Computed values

DFT-LDA gives CaMnBi2 (P4/nmm) a density of states within about 0.2 eV of the Fermi energy of 0.298 states/eV per atom and a largest single-site spin moment (m_max) of 4.124 μ_B. When CaMnBi2 (P4/nmm) is measured, the ordered moment is 3.68 μB (single crystal, for Mn, 50 K, single-crystal neutron diffraction).

PBE+D4 predicts that InGaAl2N4 (Cm, no. 8) (+1.5% strain applied along the [001] axis) has an energy relative to the unstrained structure of 2.239 meV/atom and an applied uniaxial stress (σ > 0 for tension) of 3.874 GPa.

LAK predicts that Sc2AlN3 (P-3m1) has a calculated E_gap of 1.01 eV.

DFT-LDA gives α-Ga (+1% strain applied along the [010] axis) an atomic volume of 18.8 Å³/atom. When unstrained Ga (Cmce) is measured, the volume is 19.47 Å³/atom (diffraction).

DFT (PBE) gives RbSbRu2O6 (P4/mmm, no. 123) an atomic volume of 12.4 Å³/atom.

WC predicts that wurtzite BP (at 10 GPa) (remark: without LO-TO splitting) has a highest-frequency Γ mode without LO–TO splitting of 864 cm⁻¹. When BP (zinc blende, F-43m) at ambient pressure is measured, the highest zone-centre phonon is 794 cm⁻¹ (300 K, Raman scattering).

r2SCAN meta-GGA gives Na2LiNi3O6 (P-1) (-4.5% biaxial strain in the (010) plane, other dimensions held) a magnetic moment per atom of 0.25 μ_B/atom.

DFT (PBEsol) predicts that CaEuAl8 (Cmmm, no. 65) has a largest single-site spin moment (m_max) of 7.026 μ_B.

MACE-MPA-0 (machine-learned potential) gives Ni2In3 (P-3m1, no. 164) (+1.5% (11-20) biaxial strain) an atomic volume of 18.6 Å³/atom. In experiments on unstrained Ni2In3 (P-3m1), the volume is 17.65 Å³/atom (diffraction).

GFN1-xTB (tight binding) predicts that gamma-CuBr (F-43m, no. 216) (+3% (001) biaxial strain) has a lowest q = 0 optical phonon frequency ν_opt (minus sign if imaginary) of 156.8 cm⁻¹.

PBE+D3(BJ) predicts that Ga4TeSe2S (P3m1) has a lattice constant a of 3.813 Å, a unit-cell parameter c of 15.90 Å, a ρ_calc of 4.949 g cm⁻³, an average nearest-neighbor distance of 2.467 Å, a shortest S–X distance (X in the first shell) of 2.412 Å and a distance from sulfur to the furthest atom in its first coordination sphere of 2.412 Å.

MACE-MPA-0 (machine-learned potential) gives In10GaSn (C2) (-1.2% biaxial strain in the (001) plane) an atomic volume of 26.7 Å³/atom.

PBE+D3(BJ) gives Pd3Ga2AlI2 (I-4m2, no. 119) an atomic volume of 20.3 Å³/atom.

DFT-LDA predicts that MoSbF (P-6m2, no. 187) (remark: doubtful: it includes the strain energy of another functional's geometry) has a formation enthalpy of -0.49 eV atom⁻¹.

r2SCAN meta-GGA predicts that ZrGeO4 (Cmmm) (remark: doubtful: it includes the strain energy of another functional's geometry) has a formation enthalpy of -2.70 eV atom⁻¹.

DFT (PBEsol) gives W2MoGe2Si4 (Cm, no. 8) a lattice constant a of 8.565 Å, a b-axis length of 3.232 Å, a unit-cell parameter c of 9.719 Å, a ρ_calc of 9.616 g cm⁻³, an average nearest-neighbor distance of 2.603 Å and a lattice parameter β (conventional cell) of 112.2 °.

r2SCAN meta-GGA predicts that BaCd2Sb2 (P-3m1) has a Hill-averaged shear modulus GH of 19.59 GPa, a Young's modulus E in the Hill approximation of 50.64 GPa, a c11 of 78.19 GPa, a c12 of 25.13 GPa and a c13 of 23.41 GPa.

optB86b-vdW gives BaMnSb2 (I4/mmm, no. 139) (-0.75% strain applied along the [001] axis) a calculated E_gap of 0.00 eV.

HSE06@PBE predicts that SnGeSe2 (Cmc21) (+0.8% biaxial strain in the (100) plane) has a calculated E_gap of 0.41 eV.

DFT (PBE) gives Na2Pt (P63/mmc, no. 194) (+1.5% (10-10) biaxial strain) a unit-cell parameter c of 6.226 Å, a ρ_calc of 6.067 g cm⁻³, an average nearest-neighbor distance of 2.935 Å, a shortest Pt–X distance (X in the first shell) of 2.845 Å, a distance from platinum to the furthest atom in its first coordination sphere of 3.288 Å and a relative change in the (10-10) interplanar spacing of -1.183 %.

DFT (PBEsol) predicts that Ta4FeTe4Se4 (F-43m, no. 216) (remark: not the ground state) has an atomic volume of 24.0 Å³/atom.

rigid-ion Morse (force field) gives Mg2ZrSiO6 (R3, no. 146) a bulk modulus B0 of 158 GPa.

DFT (PBEsol) predicts that Tl2TaNbO6 (P4/mmm, no. 123) (+1% strain applied along the [110] axis) has a lattice constant a of 4.047 Å, a unit-cell parameter c of 8.058 Å, a ρ_calc of 9.798 g cm⁻³, an average nearest-neighbor distance of 2.183 Å, a shortest O–X distance (X in the first shell) of 2.013 Å and a distance from oxygen to the furthest atom in its first coordination sphere of 2.023 Å.

DFT-LDA predicts that SnCdO2 (P21/m, no. 11) has a calculated E_gap of 0.44 eV.

DFT (PBEsol) gives TaP (I41md, no. 109) (-0.8% strain applied along the [100] axis) a lowest q = 0 optical phonon frequency ν_opt (minus sign if imaginary) of 143.8 cm⁻¹.

MACE-MPA-0 (machine-learned potential) gives Bi2O3 (P-4b2, no. 117) a formation enthalpy of -1.17 eV atom⁻¹. Experimentally, Bi2O3 (P21/c) has a formation enthalpy of -577 kJ/mol (298 K).

HSE06@PBE gives MgPbGe2N4 (Cm, no. 8) (at 10 GPa) a calculated minimum direct band gap of 2.357 eV.

DFT (PBEsol) predicts that Fe2NiSi (F-43m, no. 216) has an atomic volume of 10.8 Å³/atom.

DFT-LDA gives HfZrNi2Sn2 (R3m, no. 160) an atomic volume of 17.9 Å³/atom.

MACE-MPA-0 (machine-learned potential) predicts that Pd2Ni6GeSi7 (Pm) (-1.5% uniaxial strain along [010]) has an energy relative to the unstrained structure of 0.579 meV/atom and an applied uniaxial stress (σ > 0 for tension) of -0.960 GPa.

r²SCAN+rVV10 predicts that LuOCl (P4/nmm) has a conduction-band effective mass of 0.85 mₑ.

PET-OMat-S (machine-learned potential) gives Sc2AlGaN4 (P-1, no. 2) (P-1 configuration, 80% heteroatomic pairs) a transverse acoustic velocity vT in polycrystalline form of 5.189 km s⁻¹ and a θD from elastic constants of 783.4 K.